Crystal & Symmetry & System & experimental value & Theory & Remark & Result \\
\hline
H6AsNO4 & I-42d & Sn substituting for As, 1 in 4 & - & r2SCAN & doubtful: the cell's symmetry or starting geometry may have kept it from a lower structure & largest spin moment on one atom 0.200 μB \\
tetragonal Ir2 Pd1 Si2 & P4/mbm & neutral Si vacancy, cell size N$_{atoms}$ = 40 & - & PBEsol & - & density of states within about 0.4 eV of the Fermi level 0.396 states/eV per atom \\
Hf2Zr4CoIn2 & Amm2 & - & - & r2SCAN & - & mean distance from Hf to its 2 nearest neighbours 3.015 Å \\
tetragonal Fe2 Ge2 Y1 & I4/mmm & Co replacing Fe, 1 of 10 replaced & - & SevenNet-l3i5 (machine-learned potential) & - & substitution energy -0.47 eV \\
VCu2 & - & (101) film, about 10 Å thick ({331} on the underlying cubic axes), with Au for the outermost Cu & - & LDA & - & magnetic moment 0.00 μB per atom \\
TiSiO4 & P-421m & (100) surface, 6.6 Å film & - & r2SCAN & - & surface energy 0.94 J/m² \\
tetragonal Al5 Mo2 Ru1 & P4/mmm & neutral Al on the Mo site (next to 12 Al), 32-atom supercell, referenced to the pure elements & - & mBEEF & doubtful: it includes the strain energy of another functional's geometry & formation energy 0.93 eV \\
tetragonal Mo1 O10 Ti1 V2 & P4 & neutral O vacancy (next to 1 Mo), cell size N$_{atoms}$ = 28 & - & PBEsol+DMFT & - & largest lasting moment of a d shell in the paramagnet 1.425 μB; largest instantaneous moment of a d shell 1.962 μB \\
monoclinic Ca1 O4 W1 & C2/c & - & - & r2SCAN+D3(BJ)-ATM & - & calculated widest gap near the Fermi level 4.594 eV; calculated gap between filled and empty levels 4.594 eV \\
trigonal Al3 Pd1 Sc3 Si2 & P31m & As replacing Si, 1 of 6 replaced & - & AM05 & doubtful: it includes the strain energy of another functional's geometry & substitution energy -0.19 eV \\
tetragonal Ag1 K1 Se1 & P4/nmm & (100) surface, 4.4 Å thick & - & PBEsol & - & ionization energy 2.49 eV \\
CuGeO3 & C2/m & - & - & LDA & not the ground state; doubtful: it includes the strain energy of another functional's geometry & formation energy -1.40 eV per atom \\
Ti2TaMn & P4/mmm & (110) surface, 12.6 Å film & - & optB88-vdW & - & work function 4.66 eV \\
monoclinic Ga1 O4 V1 & C2/m & - & - & PBEsol & - & lowest optical phonon at the zone centre (negative if imaginary) 86.46 cm⁻¹ \\
tetragonal Au3 Ca2 Sr1 & P4/mmm & (101) surface, 13.8 Å thick & - & MS-B86bl & - & calculated band gap 0.00 eV \\
β-K2SO4-type Ba$_{2}$SiO$_{4}$ & - & Cr replacing Si, 1 of 4 replaced & - & PBEsol & - & net spin moment of the cell 2 μB; largest spin moment on one atom 1.459 μB \\
tetragonal Sb2 Si1 Y4 & I$\bar{4}$2d & Hf replacing Y, 1 of 16 replaced & - & PBEsol & - & density of states within about 0.4 eV of the Fermi level 0.775 states/eV per atom \\
cubic Ge1 Nb1 & P2$_{1}$3 & - & - & r2SCAN+SOC & - & formation energy -0.39 eV per atom \\
monoclinic Cr1 P4 & C2/c & - & - & PBEsol & - & volume 14.5 Å³ per atom \\
Cr8 Mo1 & - & film, in (101) orientation,, film thickness ~8 Å, {310}-oriented with respect to the parent cubic axes, V in place of the outermost Cr & - & HSE06 & - & density of states within about 0.2 eV of the Fermi level 0.530 states/eV per atom \\
tetragonal Fe1 Pt1 Rh6 & P4/mmm & Au replacing Fe, 1 of 4 replaced & - & PBEsol & - & density of states within about 0.4 eV of the Fermi level 1.333 states/eV per atom; spin polarisation near the Fermi level 3.04 %; net spin moment of the cell 2.903 μB; largest spin moment on one atom 2.864 μB \\
L12 TaRh$_{3}$ & - & Na replacing Ta, 1 of 8 replaced & - & r2SCAN+rVV10 & - & substitution energy 3.77 eV \\
rhombohedral Al4 Pt1 Si1 & R$\bar{3}$m & (10$\bar{1}$0) surface, 3.7 Å thick & - & N12 & - & work function 4.31 eV \\
rhombohedral LaGaO$_{3}$ & - & - & LaGaO3 (Pnma): band gap 4.4 eV & HSE06 & - & calculated widest gap near the Fermi level 5.443 eV; calculated gap between filled and empty levels 5.443 eV \\